DFT results

Compound, Space group, Functional, Result, experiment
ordered Zn0.6Cd0.4S0.8Se0.2, Cm, PET-MAD-S 1.6 (machine-learned potential), isotropic shear modulus μ (Hill approximation) 24.81 GPa; E_VRH 66.10 GPa; largest normal-mode wavenumber at the simulation cell's Brillouin-zone center 322.2 cm-1; energy relative to the composition-weighted average of Cd5S4Se and Zn5S4Se in their Imm2 forms 9.222 meV atom⁻¹; Poisson's ratio (Voigt–Reuss–Hill average) 0.332; vL (polycrystal) 4.597 km/s, -
Co3Ge2S2, R-3m, PET-OMat-S (machine-learned potential), isotropic shear modulus μ (Hill approximation) 63.93 GPa; E_VRH 160.1 GPa; C11 183.7 GPa; C12 68.24 GPa; C13 63.96 GPa; C33 210.2 GPa, -
Hf2VC3, C2/m, PET-OMat-S (machine-learned potential), isotropic shear modulus μ (Hill approximation) 169.4 GPa; E_VRH 412.7 GPa, -
RuNiGe2, Pmn2_1, PET-OMat-S (machine-learned potential), isotropic shear modulus μ (Hill approximation) 68.76 GPa; E_VRH 179.9 GPa; Poisson's ratio (Voigt–Reuss–Hill average) 0.308; vL (polycrystal) 5.321 km/s; transverse wave speed cT in a polycrystalline solid 2.802 km/s; Debye characteristic temperature from elastic data 382.9 K, -
chalcopyrite-type ZnGeP2, -, DFT-PBE, isotropic shear modulus μ (Hill approximation) 47.07 GPa; E_VRH 116.8 GPa; C11 117.7 GPa; C12 53.99 GPa; C13 53.49 GPa; C33 118.8 GPa, -
Au3CuSn4, P2/m, PET-OMAD-S (machine-learned potential), isotropic shear modulus μ (Hill approximation) 24.50 GPa; E_VRH 67.07 GPa; Poisson's ratio (Voigt–Reuss–Hill average) 0.369, -
FePd5, Cm, EAM (force field), isotropic shear modulus μ (Hill approximation) 52.44 GPa; E_VRH 144.1 GPa; largest normal-mode wavenumber at the simulation cell's Brillouin-zone center 217.4 cm-1; Poisson's ratio (Voigt–Reuss–Hill average) 0.374; vL (polycrystal) 4.789 km/s; transverse wave speed cT in a polycrystalline solid 2.149 km/s, -
ordered In0.8Al0.2P, R3m, PBE+D4, isotropic shear modulus μ (Hill approximation) 33.81 GPa; E_VRH 87.16 GPa; C11 120.7 GPa; C12 46.04 GPa, -
Zr2Co6Cu6P7, Pm, PET-OMat-S (machine-learned potential), isotropic shear modulus μ (Hill approximation) 54.88 GPa; E_VRH 146.2 GPa, -
ordered Hf0.25Zr0.75AlN2, P-3m1, PET-OMat-S (machine-learned potential), isotropic shear modulus μ (Hill approximation) 149.7 GPa; E_VRH 368.1 GPa; C11 464.8 GPa; C12 102.0 GPa; C13 64.03 GPa; C33 669.1 GPa, -
Al5In3P2As2Sb4, Cm, PET-OMat-S+D3(BJ) (machine-learned potential), isotropic shear modulus μ (Hill approximation) 27.93 GPa; E_VRH 72.20 GPa; largest normal-mode wavenumber at the simulation cell's Brillouin-zone center 379.7 cm-1; energy relative to the composition-weighted average of In4PAsSb2 and Al4PAsSb2 in their Pm forms 23.11 meV atom⁻¹, -
InGa3Sb4, Pmm2, MACE-MPA-0 (machine-learned potential), isotropic shear modulus μ (Hill approximation) 23.31 GPa; E_VRH 60.00 GPa; Poisson's ratio (Voigt–Reuss–Hill average) 0.287; empirically estimated Vickers hardness 3.520 GPa; vL (polycrystal) 3.808 km/s; transverse wave speed cT in a polycrystalline solid 2.082 km/s, -
ordered Bi2Se0.5S2.5, Pm, SevenNet-l3i5+D3(BJ) (machine-learned potential), isotropic shear modulus μ (Hill approximation) 18.04 GPa; E_VRH 46.59 GPa; largest normal-mode wavenumber at the simulation cell's Brillouin-zone center 254.8 cm-1; energy relative to the composition-weighted average of Bi2Se3 and Bi2S3 in their R-3m forms -2.208 meV atom⁻¹, -
Ga2NP, P3m1, PET-OMAD-S (machine-learned potential), isotropic shear modulus μ (Hill approximation) 56.47 GPa; E_VRH 144.4 GPa; C11 176.8 GPa; C12 68.03 GPa; C13 62.07 GPa; C33 246.4 GPa, -
ordered BaSi0.5Ge0.5O3, P2_1, rigid-ion Morse (force field), isotropic shear modulus μ (Hill approximation) 18.78 GPa; E_VRH 48.12 GPa; largest normal-mode wavenumber at the simulation cell's Brillouin-zone center 954.3 cm-1; energy relative to the composition-weighted average of BaGeO3 and BaSiO3 in their P212121 forms 2.663 meV atom⁻¹; Poisson's ratio (Voigt–Reuss–Hill average) 0.281; vL (polycrystal) 3.667 km/s, -
Ti3Co2NiSiGe2, Pm, SevenNet-0 (machine-learned potential), isotropic shear modulus μ (Hill approximation) 52.57 GPa; E_VRH 142.6 GPa; largest normal-mode wavenumber at the simulation cell's Brillouin-zone center 362.8 cm-1; energy relative to the composition-weighted average of Ti3Co2NiSi3 and Ti3Co2NiGe3 in their Amm2 forms -2.729 meV atom⁻¹, -
CuAl5, P2/m, PET-MAD-S 1.6 (machine-learned potential), isotropic shear modulus μ (Hill approximation) 44.74 GPa; E_VRH 115.9 GPa, -
Ti4PdPt3Sn3Si, R3m, PET-OMAD-S (machine-learned potential), isotropic shear modulus μ (Hill approximation) 57.54 GPa; E_VRH 152.2 GPa; largest normal-mode wavenumber at the simulation cell's Brillouin-zone center 318.8 cm-1; energy relative to the composition-weighted average of Ti4PdPt3Sn4 and Ti4PdPt3Si4 in their P-43m forms 10.79 meV atom⁻¹; Poisson's ratio (Voigt–Reuss–Hill average) 0.322; vL (polycrystal) 4.829 km/s, -
Ag3In4, Amm2, PET-OMat-S (machine-learned potential), isotropic shear modulus μ (Hill approximation) 7.91 GPa; E_VRH 22.46 GPa; Poisson's ratio (Voigt–Reuss–Hill average) 0.420, -
Al3In2Ga3N8, P-4, MACE-MPA-0 (machine-learned potential), isotropic shear modulus μ (Hill approximation) 92.90 GPa; E_VRH 236.0 GPa; C11 241.4 GPa; C12 135.1 GPa; C13 135.6 GPa; C33 245.2 GPa, -
ordered GaAs0.8Sb0.2, Cm, DFT-PBEsol, isotropic shear modulus μ (Hill approximation) 39.92 GPa; E_VRH 99.39 GPa; Poisson's ratio (Voigt–Reuss–Hill average) 0.245; empirically estimated Vickers hardness 6.028 GPa; vL (polycrystal) 4.687 km/s; transverse wave speed cT in a polycrystalline solid 2.724 km/s, -
Nb2WTaMo, Amm2, PET-OMat-S (machine-learned potential), isotropic shear modulus μ (Hill approximation) 57.00 GPa; E_VRH 156.8 GPa; largest normal-mode wavenumber at the simulation cell's Brillouin-zone center 244.3 cm-1; energy relative to the composition-weighted average of Nb2WMo2 and Nb2WTa2 in their Fmm2 forms -59.1 meV atom⁻¹; Poisson's ratio (Voigt–Reuss–Hill average) 0.376; vL (polycrystal) 4.798 km/s, -
MgTiO3, C2/m, SevenNet-l3i5+D3(BJ) (machine-learned potential), isotropic shear modulus μ (Hill approximation) 64.85 GPa; E_VRH 170.6 GPa; Poisson's ratio (Voigt–Reuss–Hill average) 0.315; vL (polycrystal) 7.938 km/s; transverse wave speed cT in a polycrystalline solid 4.123 km/s; Debye characteristic temperature from elastic data 628.2 K, "MgTiO3 (R-3): Debye temperature = 687 K (from elastic constants, from the density and sound velocities measured by Liebermann); MgTiO3 (ilmenite structure, R-3): longitudinal speed of sound = 8.38 km/s (polycrystal), transverse speed of sound = 4.49 km/s (polycrystal)"
CdGe3S4, R3m, MACE-MPA-0 (machine-learned potential), isotropic shear modulus μ (Hill approximation) 8.08 GPa; E_VRH 21.40 GPa; C11 39.47 GPa; C12 16.30 GPa; C13 13.44 GPa; C33 23.78 GPa, -